| formula | symmetry | system | theory | remark | highest Γ-point phonon frequency [cm^-1] | experimental value |
|---|---|---|---|---|---|---|
| CsZnAs | P-6m2, No. 187 | - | DFT-PBEsol | without LO-TO splitting | 233 | - |
| CuIn3P2S2 | P-4m2, No. 115 | - | DFT (LDA) | without LO-TO splitting | 346 | - |
| B2 ruthenium monoaluminide | - | - | DFT-PBEsol | without LO-TO splitting | 321 | - |
| HfRuRhGa | F-43m, No. 216 | +3% biaxial strain in the (001) plane | DFT-r2SCAN | without LO-TO splitting | 220 | - |
| CdAlGaSe3Te | P1, No. 1 | -1.5% biaxial strain in the (100) plane | DFT-r2SCAN | without LO-TO splitting | 360 | - |
| Ba2GeSe4 | Ama2, No. 40 | -1.6% biaxial strain in the (001) plane | DFT-PBEsol | without LO-TO splitting | 273 | - |
| In8P5Sb3 | Pm, No. 6 | - | PET-OMAD-S (machine-learned potential) | without LO-TO splitting | 315 | - |
| VNi2Si2 | I4/mmm, No. 139 | on the lattice of TaNi2Si2 | MACE-MPA-0 (machine-learned potential) | without LO-TO splitting | 496 | - |
| Zr2S | P63/mmc, No. 194 | - | DFT-r2SCAN | without LO-TO splitting | 317 | - |
| MgSnTe | F-43m | - | DFT-PBEsol | without LO-TO splitting | 113 | - |
| KNaZn2P2 | P4mm, No. 99 | on the lattice of RbNaZn2P2 | DFT-r2SCAN | without LO-TO splitting | 292 | - |
| CaMgNi4 | F-43m | - | HSEsol | without LO-TO splitting | 298 | - |
| TaB (tantalum monoboride) | Cmcm, No. 63 | -0.75% uniaxial strain along [001] | CHGNet 0.3.0 (machine-learned potential) | without LO-TO splitting | 398 | - |
| open-framework Si (Si24) | Cmcm | +1.12% shear strain between [010] and [001] | spline MEAM (force field) | without LO-TO splitting | 613 | unstrained Si (Fd-3m): highest zone-centre phonon = 521 cm⁻¹ (at room temperature, by Raman spectroscopy) |
| LuMg5Pd3Zn3 | Imm2, No. 44 | - | PET-OMat-S (machine-learned potential) | without LO-TO splitting | 258 | - |
| Ca2ScS3 | P-3m1, No. 164 | on the lattice of Ca2YS3 | DFT-r2SCAN | without LO-TO splitting | 296 | - |
| Y2ScRh3Ni3In3 | Imm2, No. 44 | +1% biaxial strain in the (010) plane, other dimensions held | PET-OMAD-S (machine-learned potential) | without LO-TO splitting | 228 | - |
| WTa2Al | P42/mmc, No. 131 | - | EAM (force field) | without LO-TO splitting | 268 | - |
| LaYCN2O2 | P3m1, No. 156 | at 20 GPa | HISS+SOC | without LO-TO splitting | 2314 | - |
| BaAg2SnTe4 | I222, No. 23 | - | optB88-vdW | without LO-TO splitting | 172 | - |
| Ag5Mg | R32, No. 155 | - | DFT-PBEsol | without LO-TO splitting | 225 | - |
| SrPtGa2 | R-3m, No. 166 | - | DFT-PBEsol | without LO-TO splitting | 190 | - |
| SrIn2I4 | C2/m | - | DFT-r2SCAN | without LO-TO splitting | 131 | - |
| MnCoPtNi | Pmmm | +0.75% biaxial strain in the (001) plane | DFT-PBEsol | without LO-TO splitting | 262 | - |
| Mg2Zn3O5 | I-4m2, No. 119 | -1% biaxial strain in the (001) plane | DFT-PBEsol | without LO-TO splitting | 621 | - |
| Li2CaThTe4 | P2/m, No. 10 | - | CAM-B3LYP | without LO-TO splitting | 225 | - |
| Cd2Zn4Se4STe | P1, No. 1 | - | PET-MAD-S 1.6 (machine-learned potential) | without LO-TO splitting | 296 | - |
| TiCoCu | Cmcm, No. 63 | - | DFT-r2SCAN | without LO-TO splitting | 310 | - |
| TiNbAl2 | P4/mmm, No. 123 | - | PET-OMAD-S (machine-learned potential) | without LO-TO splitting | 311 | - |
| TlMgGaCl6 | P312, No. 149 | - | DFT-PBEsol | without LO-TO splitting | 304 | - |
| SnSi4C5 | I-4, No. 82 | - | PET-OMAD-S (machine-learned potential) | without LO-TO splitting | 807 | - |
| MoNiAl2 | P4/mmm, No. 123 | - | DFT-HSE06 | doubtful: differences from other cells or methods may come from unequal k-meshes, smearings or other settings; without LO-TO splitting | 401 | - |